Task: estimate the LDA result for Sn7Si (P-43m).
Answer: V/N 31.1 Å³ per atom

Q: What does AM05 give for Cd3Na2Te4 (P-43m, No. 215)?
A: The V/N is 33.7 Å³ per atom.

Q: What does PBE give for PdPt3Ge4 (Pm, No. 6) (uniaxial [010] strain of +1%)?
A: The V/N is 16.9 Å³ per atom.

Q: What does PBE+D3(BJ) give for Pb2SiGeN4 (P3m1, No. 156)?
A: The V/N is 15.8 Å³ per atom.

Task: estimate the LDA result for Sn2ZrGeSi2N8 (Pm, No. 6).
Answer: V/N 13.6 Å³ per atom

Q: What does PBEsol give for PtTi6ZrSi8 (Pm, No. 6) (at 7.5 gigapascals)?
A: The V/N is 14.2 Å³ per atom.

Task: estimate the PBEsol result for LiCs2AsI6 (P4/mmm, No. 123).
Answer: V/N 38.9 Å³ per atom

Task: estimate the GFN1-xTB (tight binding) result for GeC5 (P3m1, No. 156) (-1.2% isotropic strain within the (0001) plane).
Answer: V/N 7.4 Å³ per atom

Q: What does GFN1-xTB (tight binding) give for Ge2C (Imm2, No. 44)?
A: The V/N is 16.0 Å³ per atom.

Task: estimate the r2SCAN result for K3ClI2 (P-3m1, No. 164) (+2.4% isotropic strain within the (11-20) plane).
Answer: V/N 40.9 Å³ per atom

Task: estimate the PBEsol result for AgAlS2 (P3m1).
Answer: V/N 17.9 Å³ per atom
In the lab, AgAlS2 (P3m1) shows a volume of 18.14 Å³/atom (diffraction).

Task: estimate the r2SCAN result for Al3CuPd3Pt (P4mm, No. 99) (-1.2% isotropic strain within the (100) plane).
Answer: V/N 13.9 Å³ per atom

Task: estimate the PET-MAD-S 1.6 (machine-learned potential) result for Sc2AlGaSiO8 (Cm).
Answer: V/N 10.4 Å³ per atom

Q: What does PBE+D3(BJ) give for WSn2ReS8 (P3m1)?
A: The V/N is 19.6 Å³ per atom.

Q: What does PW91 give for tetra-auricupride (CuAu) (remark: doubtful: it relaxed to a cell whose proportions differ from the given one's by over 8%)?
A: The V/N is 15.2 Å³ per atom.
Experiment gives it a volume of 14.39 Å³/atom (diffraction).

Task: estimate the EAM (force field) result for AlCu2Ag (R3m, No. 160).
Answer: V/N 14.6 Å³ per atom

Task: estimate the PBEsol result for AgCu6In5 (P3m1) (at 8 GPa).
Answer: V/N 15.9 Å³ per atom

Q: What does PBEsol give for Sn3Sb2Te6 (C2/m, No. 12) (+1.5% isotropic strain within the (010) plane)?
A: The V/N is 32.5 Å³ per atom.

Q: What does MACE-MPA-0 (machine-learned potential) give for Ti3CuAl2 (P2/m) (+2% biaxial strain in the (001) plane)?
A: The V/N is 16.0 Å³ per atom.

Q: What does PBEsol+SOC give for α-zirconium (P63/mmc, No. 194)?
A: The V/N is 22.5 Å³ per atom.
As measured, it has a volume of 23.28 Å³/atom (diffraction).

Task: estimate the MACE-MPA-0 (machine-learned potential) result for ZnSnO2 (P3m1, No. 156) (remark: doubtful: it relaxed to a cell whose proportions differ from the given one's by over 8%).
Answer: V/N 17.3 Å³ per atom

Task: estimate the rigid-ion Morse (force field) result for MgZn5O6 (P3m1).
Answer: V/N 11.7 Å³ per atom

Task: estimate the GFN1-xTB (tight binding) result for ordered W0.25Mo0.75S2 (Cm, No. 8) (uniaxial [010] strain of -1%) (remark: doubtful: it relaxed to a cell whose proportions differ from the given one's by over 8%).
Answer: V/N 17.3 Å³ per atom

Q: What does PBEsol give for In2GaAlO6 (Cm)?
A: The V/N is 11.6 Å³ per atom.

Q: What does SevenNet-0 (machine-learned potential) give for Zr2NO (R-3m, No. 166)?
A: The V/N is 12.3 Å³ per atom.

Task: estimate the r2SCAN result for VTaN2 (P3m1, No. 156) (uniaxial [0001] strain of -2%).
Answer: V/N 11.3 Å³ per atom

Q: What does PBE give for RhVSc2Si3 (Pnma, No. 62)?
A: The V/N is 16.0 Å³ per atom.

Task: estimate the revPBE result for ordered Hf0.25Ti0.75Si (Pm, No. 6).
Answer: V/N 15.8 Å³ per atom

Q: What does r2SCAN give for ordered Cd0.5Zn0.5S (F-43m, No. 216)?
A: The V/N is 22.4 Å³ per atom.

Task: estimate the PBE+D3 result for silicon dioxide (P6222, No. 180) (uniaxial [0001] strain of +1%).
Answer: V/N 13.9 Å³ per atom
Measurements on unstrained SiO2 (P6222) find a volume of 13.23 Å³/atom (diffraction).

Task: estimate the PET-OMat-S (machine-learned potential) result for PbSi4C5 (R3m, No. 160).
Answer: V/N 11.9 Å³ per atom

Task: estimate the PBEsol result for Cu2AuIn2 (P3m1) (+1% biaxial strain in the (10-10) plane).
Answer: V/N 17.7 Å³ per atom